cubic Ba₃S₆W (No. 225) by PBE -> volume per atom 30 Å3/atom
monoclinic GeLi₂MgO₄ (No. 12) by HSE06@PBE -> calculated direct band gap 5.279 eV; vs experiment: GeLi2MgO4 (orthorhombic Pmn2_1, Pmn21): band gap 5.47 eV (powder, 300 K, diffuse reflectance spectroscopy)
tetragonal Ba₂FeNbO₆ (No. 123) by PBEsol -> cell length a 3.991 Å, unit-cell edge length c 8.242 Å, theoretical density 6.569 g/cm^3, average nearest-neighbor distance 2.135 Å, minimum distance from Ba to its nearest neighbors 2.752 Å, d_max from Ba to its first coordination shell 2.989 Å
TiCrO2Br2 (Pmm2) by HSEsol -> magnetization M 0.7 μB/atom
tetragonal ILaO (No. 129) by PBE+D3(BJ) -> one-third of the trace of the high-frequency dielectric tensor 4.850, n_avg (long-wavelength limit, mean over directions) 2.202, double refraction (ne − no) -0.162
Al4PAs2Sb (Cm) by LAK -> calculated bandgap energy 1.5 eV
monoclinic HfO₈Si₃ (No. 12), cell parameters taken from GeSi₃O₈ by PBE0 -> calculated bandgap energy 6.2 eV
tetragonal Co₂SSe (No. 99), cell parameters taken from Fe₂SSe by LDA -> magnetization M 0.1 μB/atom
Al5GaP6 (P31m) by PET-MAD-S 1.6 (machine-learned potential) (remark: without LO-TO splitting) -> highest-frequency Γ mode without LO–TO splitting 436 cm^-1
monoclinic Al₆N₅Sb (No. 8) by LAK (remark: doubtful: it includes the strain energy of another functional's geometry) -> E_form -0.9 eV per atom
LiMo3S6 (P-3m1) by PBE+D3(BJ) -> volume per atom 16 Å3/atom
cubic FHY (No. 216), cell parameters taken from ScHF by PBE -> minimum optical phonon frequency ω_min at the Γ point (imaginary modes negative) 405.8 cm^-1
CuPt-ordered AlAs₂Ga by PBEsol -> calculated direct band gap 0.811 eV
monoclinic Ge₂MoNbSi₂ (No. 6) by PBEsol -> density of electronic states g(E) within roughly 0.4 eV on either side of the Fermi level 0.332 states/eV per atom
CoAgCu (P3m1), +1.5% shear strain between [11-20] and [0001] by AM05 -> calculated bandgap energy 0.0 eV
CsNbO3 (P4mm) by PBEsol (remark: doubtful: it includes the strain energy of another functional's geometry) -> relative total energy (Amm2 phase taken as zero) -77.79 meV/atom
monoclinic S₄SnZr (No. 10) by r²SCAN+rVV10 -> E_form -1.2 eV per atom
tetragonal AsGa₄P₃ (No. 115), -0.8% equibiaxial strain in (001) by SevenNet-l3i5 (machine-learned potential) -> volume per atom 21 Å3/atom
tetragonal AlCd₃ (No. 123), cell parameters taken from Ga₃Al by LDA (remark: without LO-TO splitting) -> highest-frequency Γ mode without LO–TO splitting 281 cm^-1
orthorhombic SiSnW (No. 63) by LDA -> volume per atom 16 Å3/atom
In5AlP6 (P-4m2), at 3 GPa by PBEsol (remark: without LO-TO splitting) -> highest-frequency Γ mode without LO–TO splitting 423 cm^-1
cubic CsF₃Mn (No. 221) by PBEsol (remark: not the ground state; doubtful) -> theoretical density 5.064 g/cm^3, average nearest-neighbor distance 2.336 Å, mean bond length between the Mn site and its 6 nearest neighbours 2.157 Å
monoclinic Ga₄O₈Si (No. 12), external pressure of 1.5 GPa by r2SCAN -> CBM effective mass 0.32 mₑ
PtNi3 (R-3m), no spin by PBE (remark: doubtful: it includes the strain energy of another functional's geometry) -> energy with respect to the ferromagnetically initialized state 66.11 meV per Ni atom